First-principles data

DFT-r2SCAN predicts that TaPt2Al3 (space group P4/mmm) has a density of 11.96 g/cm³, a mean distance to the nearest neighbour of 2.696 Å, a lattice constant a of 2.882 Å, a lattice constant c of 10.89 Å and a mean distance from the Pt site to its 8 nearest neighbours of 2.664 Å.
MS0 gives Sn4CdTe5 (space group I4, no. 79) (remark: doubtful: it includes the strain energy of another functional's geometry) a formation energy of -0.25 eV per atom.
LDA+SOC gives MnS2 (space group P63mc, no. 186) a density of states within about 0.2 eV of the Fermi level of 0.650 states/eV per atom, a largest spin moment on one atom of 2.600 μB and a largest orbital moment on one atom, in size of 0.003 μB. Experimentally, MnS2 (Pa-3) has an ordered moment of 5 μB (for Mn, 4.2 K).
DFT-r2SCAN predicts that HfTiAu2 (space group C2/m, no. 12) has a lattice constant a of 9.366 Å, a lattice constant b of 6.261 Å, a lattice constant c of 6.795 Å, a density of 14.20 g/cm³, a mean distance to the nearest neighbour of 2.848 Å and a β of the conventional cell of 133.3 °.
DFT-PBEsol gives YbAg2 (space group Fd-3m, no. 227) (remark: doubtful: two programs disagree under PBEsol) a density of states within about 0.2 eV of the Fermi level of 0.656 states/eV per atom.
SevenNet-0 (machine-learned potential) gives Sc6AlGaO (space group I-4m2, no. 119) a volume of 18.5 Å³ per atom.
DFT-HSE06 predicts that VRuCoGa (space group F-43m, no. 216) (remark: doubtful: it includes the strain energy of another functional's geometry) has a formation energy of -0.52 eV per atom.
MACE-MPA-0 (machine-learned potential) predicts that K2NaTa3O9 (space group P-3m1, no. 164) has a bulk modulus of 179 GPa.
HSEsol gives Co7Ga (space group I4/mmm, no. 139) a net magnetic moment of 1.57 μB per atom.
HSE06+D3(BJ) predicts that SnNBr (space group R-3m) has a calculated smallest direct gap of 1.784 eV.
PET-OMat-S (machine-learned potential) predicts that MgCdHgS3 (space group C222, no. 21) has a transverse speed of sound in a polycrystal of 1.949 km/s and an elastic Debye temperature of 222.0 K.
DFT-PBEsol gives CsAuSe2 (space group P4/mbm, no. 127) (at 1.5 GPa) a mean electron effective mass of 0.49 electron masses.
DFT-HSE06 predicts that La2AgAuO4 (space group P-1, no. 2) (+2% uniaxial strain along [010], other dimensions held) (remark: doubtful) has a hole mass (harmonic mean over directions) of 0.878 m_e.
DFT-r2SCAN gives CrAuSe4 (space group P2/m) (spins parallel) a net magnetic moment of 0.50 μB per atom.
DFT-PBEsol predicts that Mg2PbHg4Se7 (space group R3m, no. 160) has a formation energy of -0.48 eV per atom.
DFT-PBEsol predicts that MgAg6Al (space group P4/mmm, no. 123) has a bulk modulus of 108 GPa.
r2SCAN-L predicts that FeNi8Au2 (space group C2/m) has a density of states within about 0.4 eV of the Fermi level of 0.985 states/eV per atom, a spin polarisation near the Fermi level of -63.13 % and a largest spin moment on one atom of 2.916 μB.
DFT-PBEsol predicts that Y2TiN3 (space group Cmmm, no. 65) has a lowest optical phonon at the zone centre (negative if imaginary) of -208.5 cm⁻¹.
r2SCAN+rVV10 gives TaMoCo5Ru (space group P4/mmm, no. 123) (remark: doubtful: a missing or small moment may come from starting with too little spin, or none) a formation energy of 0.02 eV per atom.
DFT-PBEsol gives LiAs3O8 (space group C2/m) (+3% biaxial strain in the (001) plane) a mean electron effective mass of 0.50 electron masses.
rVV10 predicts that MnFe4Co2Pd (space group I4/mmm) has a density of states within about 0.2 eV of the Fermi level of 0.853 states/eV per atom, a spin polarisation near the Fermi level of -32.25 %, a largest spin moment on one atom of 2.793 μB and an orbital moment of the most magnetic element of 0.059 μB.
PET-OMat-S (machine-learned potential) gives CuInSe2 (space group R3m, no. 160) a volume of 25.3 Å³ per atom. Experimentally, CuInSe2 (I-42d) has a volume of 24.30 Å³/atom (293 K, diffraction).
r2SCAN+D3(BJ)-ATM+SOC predicts that AuAg4Zn4 (space group I4/mmm, no. 139) has a density of states within about 0.2 eV of the Fermi level of 0.271 states/eV per atom.
DFT-PBEsol predicts that Cd3Hg2Se5 (space group Imm2, no. 44) has a volume of 28.6 Å³ per atom.
DFT-r2SCAN gives Fe3AlGe2 (space group P6/mmm, no. 191) (remark: doubtful) a formation energy of -0.06 eV per atom.
DFT-HSE06 gives Sr2PtAl (space group R3m, no. 160) (+1.2% biaxial strain in the (0001) plane) a calculated band gap of 0.00 eV.
r2SCAN+rVV10 gives B2NP (space group P3m1) a density of states within about 0.4 eV of the Fermi level of 0.171 states/eV per atom.
DFT-PBEsol predicts that BaMoV2O8 (space group P-3m1, no. 164) (remark: doubtful) has a refractive index at 589 nm of 1.622 and a refractive index at 193 nm of 1.844.
DFT (LDA) gives W3Ir (space group Pm-3n, no. 223) (remark: doubtful: it includes the strain energy of another functional's geometry) a formation energy of -0.01 eV per atom.
r2SCAN+rVV10 gives C4N5Se3 (space group P-1, no. 2) (-1% biaxial strain in the (001) plane) (remark: doubtful: the average over energy may be far from the value at the Fermi level itself, and can even change the other way) a density of states within about 0.4 eV of the Fermi level of 0.177 states/eV per atom.
MACE-MPA-0 (machine-learned potential) gives PbGeS2O8 (space group R-3m, no. 166) a formation energy of -1.46 eV per atom.
DFT-PBEsol predicts that Na2CN2 (space group C2/m, no. 12) (+2% biaxial strain in the (001) plane, other dimensions held) has a hole mass (harmonic mean over directions) of 2.488 m_e, an energy relative to the unstrained cell of 2.824 meV/atom and a mean in-plane stress, positive in tension of 1.846 GPa.